Calculated properties

With r²SCAN, we obtain for Zn on the In site (ZnIn) in a sheet of InGaTe2 (site fraction 1/9) a cell length a of 4.216 Å, a thickness between the outermost atoms of 5.296 Å, a ⟨dNN⟩ (dopant site, 4-fold coordination) of 2.592 Å and a per-atom area change ΔA/A0 of 0.335 %. Calculations on trigonal BaZn2Sb2 in P-3m1 with r²SCAN yield a cell length a of 4.575 Å, a lattice parameter c of 8.019 Å, a density ρ of 5.844 g/cc, a nearest-neighbor distance averaged over all atoms of 2.878 Å and a minimum interatomic distance of 2.726 Å. Calculations on Br on the Se site (BrSe) in orthorhombic Ti3NSe in Cmcm (site fraction 1/6) with r²SCAN yield a cell length a of 3.239 Å, a unit-cell parameter b of 10.64 Å, a lattice parameter c of 7.834 Å, a ⟨dNN⟩ (dopant site, 8-fold coordination) of 2.691 Å and a volumetric strain based on volume per atom of 0.709 %. Calculations on monoclinic K2Hg2SO3Cl4 in P21/m with r²SCAN yield a cell length a of 9.613 Å, a unit-cell parameter b of 5.998 Å, a lattice parameter c of 10.25 Å and a cell angle beta (conventional cell) of 110.6 deg. In experiments on it, a = 9.532, b = 5.959, c = 10.176 Å (on the paper's own axes). Calculations on monoclinic In3GaSeS3 in Pm with HSE yield a cell length a of 5.108 Å, a unit-cell parameter b of 3.916 Å and a lattice parameter c of 10.36 Å. Calculations on orthorhombic ScTaO4 in Cmmm with GGA-PBEsol yield a cell length a of 6.660 Å, a unit-cell parameter b of 6.852 Å, a lattice parameter c of 3.112 Å, a density ρ of 6.780 g/cc, a nearest-neighbor distance averaged over all atoms of 1.997 Å and an average bond length from Ta to its 6 closest atoms of 1.997 Å. Calculations on rhombohedral Ca4N2ClI in R-3m with r²SCAN yield a cell length a of 3.731 Å and a lattice parameter c of 41.47 Å. With r²SCAN, we obtain for triclinic Ti2Ta4Nb in P-1 a cell length a of 2.849 Å, a unit-cell parameter b of 7.129 Å, a lattice parameter c of 7.183 Å, a density ρ of 12.17 g/cc, a nearest-neighbor distance averaged over all atoms of 2.802 Å and a minimum interatomic distance of 2.793 Å. With r²SCAN, we obtain for tetragonal Cs2CuBrCl6 in I4/mmm a cell length a of 7.588 Å, a lattice parameter c of 10.65 Å, a density ρ of 3.370 g/cc, a nearest-neighbor distance averaged over all atoms of 2.572 Å and an average bond length from Cs to its 12 closest atoms of 3.809 Å. With r2SCAN+D3(BJ), we obtain for S on the Se site (S_{Se}) in 1T-VSe2 in P-3m1 (site fraction 1/18) a cell length a of 3.405 Å and a ⟨dNN⟩ (dopant site, 3-fold coordination) of 2.329 Å. With r²SCAN, we obtain for Se on the Pb site (SePb) in tetragonal PbTiO3 (site fraction 1/6) a cell length a of 3.919 Å, a lattice parameter c of 4.246 Å, a ⟨dNN⟩ (dopant site, 8-fold coordination) of 2.519 Å and a volumetric strain based on volume per atom of 0.047 %. With r²SCAN, we obtain for RbReO4 in I41/a a cell length a of 5.889 Å and a lattice parameter c of 12.99 Å. In experiments on RbReO4 (I41/a), a = 5.833, c = 13.258 Å (powder XRD). With GGA-PBEsol, we obtain for a (100) surface slab of ScHfIr2 (approx. thickness: 9 Å, orientation: {110} (parent cubic basis)) a cell length a of 4.389 Å, a unit-cell parameter b of 6.914 Å, a nearest-neighbor distance averaged over all atoms of 2.723 Å and a thickness between the outermost atoms of 7.054 Å. With r²SCAN, we obtain for Ga on the In site (GaIn) in cubic InN in F-43m (site fraction 1/16) a cell length a of 4.967 Å, a ⟨dNN⟩ (dopant site, 4-fold coordination) of 1.983 Å and a volumetric strain based on volume per atom of -1.929 %. With r²SCAN, we obtain for Ru on the Rh site (RuRh) in tetragonal RhIn2 in P4/mmm (site fraction 1/8) a cell length a of 4.589 Å, a lattice parameter c of 3.008 Å, a ⟨dNN⟩ (dopant site, 10-fold coordination) of 2.796 Å and a volumetric strain based on volume per atom of -0.079 %. Calculations on C on the O site (CO) (4-fold site) in post-perovskite MgGeO3 (site fraction 1/30) with HSE yield a cell length a of 2.811 Å, a unit-cell parameter b of 9.357 Å, a lattice parameter c of 6.977 Å, a ⟨dNN⟩ (dopant site, 4-fold coordination) of 2.103 Å and a volumetric strain based on volume per atom of 1.198 %. Calculations on Ti on the vanadium site (Ti_{V}) in cubic VMo3 in Fm-3m (site fraction 1/8) with r²SCAN yield a cell length a of 6.224 Å, a ⟨dNN⟩ (dopant site, 8-fold coordination) of 2.720 Å and a volumetric strain based on volume per atom of 0.529 %. Calculations on Nb on the W site (NbW) in orthorhombic WO3 in Pbcm (site fraction 1/8) with r²SCAN yield a cell length a of 3.873 Å, a unit-cell parameter b of 7.758 Å, a lattice parameter c of 7.503 Å, a ⟨dNN⟩ (dopant site, 6-fold coordination) of 1.984 Å and a volumetric strain based on volume per atom of 0.970 %. Calculations on hexagonal Sc2GeTe in P63/mmc with r²SCAN yield a cell length a of 4.025 Å and a lattice parameter c of 13.39 Å. With r²SCAN, we obtain for rhombohedral NiAl6 in R-3 a cell length a of 7.284 Å, a lattice parameter c of 6.713 Å, a density ρ of 3.562 g/cc, a nearest-neighbor distance averaged over all atoms of 2.662 Å and an average bond length from Ni to its 12 closest atoms of 2.726 Å. With r²SCAN, we obtain for S on the P site (SP) (site 5 of 5) in monoclinic Ga2AlB2P5 in Cm (6.67% S-doped) a cell length a of 11.94 Å, a unit-cell parameter b of 3.651 Å, a lattice parameter c of 8.792 Å, a ⟨dNN⟩ (dopant site, 3-fold coordination) of 2.121 Å and a volumetric strain based on volume per atom of 1.189 %. Calculations on Te on the Cu site (TeCu) in 2H-CuAlO2 (site fraction 1/8) with r²SCAN yield a cell length a of 2.841 Å, a lattice parameter c of 11.61 Å, a ⟨dNN⟩ (dopant site, 2-fold coordination) of 2.097 Å and a volumetric strain based on volume per atom of 2.487 %. With GGA-PBEsol, we obtain for Rb2TiF5 in Immm a cell length a of 4.015 Å, a unit-cell parameter b of 6.305 Å, a lattice parameter c of 11.66 Å, a density ρ of 3.531 g/cc, a nearest-neighbor distance averaged over all atoms of 2.162 Å and an average bond length from Ti to its 6 closest atoms of 1.974 Å. With r²SCAN, we obtain for tetragonal TaRh5Ga4 in P4/mmm a cell length a of 2.938 Å and a lattice parameter c of 16.11 Å. Calculations on P substituting for Ge (site 2 of 4) in SnSi7Ge8 in C2 (1 in 24) with r²SCAN yield a cell length a of 7.919 Å, a unit-cell parameter b of 11.23 Å, a lattice parameter c of 7.917 Å, a ⟨dNN⟩ (dopant site, 4-fold coordination) of 2.388 Å and a volumetric strain based on volume per atom of -0.506 %. Calculations on Br on the S site (BrS) in 1T-TiS2 (site fraction 1/18) with r2SCAN+D3(BJ) yield a cell length a of 3.413 Å, a lattice parameter c of 5.774 Å, a ⟨dNN⟩ (dopant site, 3-fold coordination) of 2.670 Å and a volumetric strain based on volume per atom of 1.928 %. Calculations on Pb on the Co site (PbCo) in Heusler NbCo2Al (site fraction 1/16) with r²SCAN yield a cell length a of 6.011 Å, a ⟨dNN⟩ (dopant site, 8-fold coordination) of 2.756 Å and a volumetric strain based on volume per atom of 4.168 %. With r²SCAN, we obtain for Ir substituting for Pt in L12 Pt3In in Pm-3m (1 in 24) a cell length a of 4.012 Å, a ⟨dNN⟩ (dopant site, 12-fold coordination) of 2.823 Å and a volumetric strain based on volume per atom of -0.193 %. With GGA-PBEsol, we obtain for Mn on the Co site (MnCo) (site 1 of 2) in hexagonal Ru7Co3 in P-6m2 (11.1% Mn-doped) (remark: doubtful) a cell length a of 2.652 Å, a lattice parameter c of 20.58 Å, a ⟨dNN⟩ (dopant site, 12-fold coordination) of 2.595 Å and a volumetric strain based on volume per atom of 0.046 %. With r²SCAN, we obtain for Hf2Pd3Ag in P4mm a cell length a of 3.445 Å, a lattice parameter c of 8.695 Å, a density ρ of 12.62 g/cc, a nearest-neighbor distance averaged over all atoms of 2.790 Å and a minimum interatomic distance of 2.745 Å. Calculations on Mn on the Si site (MnSi) in orthorhombic Mg2SiO4 in Cmc21 (site fraction 1/6) with HSE yield a cell length a of 2.773 Å, a unit-cell parameter b of 9.399 Å, a lattice parameter c of 9.400 Å, a ⟨dNN⟩ (dopant site, 6-fold coordination) of 1.897 Å and a volumetric strain based on volume per atom of 1.228 %. Calculations on hexagonal La3Pt2AuIn3 in P-62m with r²SCAN yield a cell length a of 7.774 Å, a lattice parameter c of 4.199 Å, a density ρ of 10.19 g/cc, a nearest-neighbor distance averaged over all atoms of 2.979 Å and an average bond length from Au to its 6 closest atoms of 2.870 Å.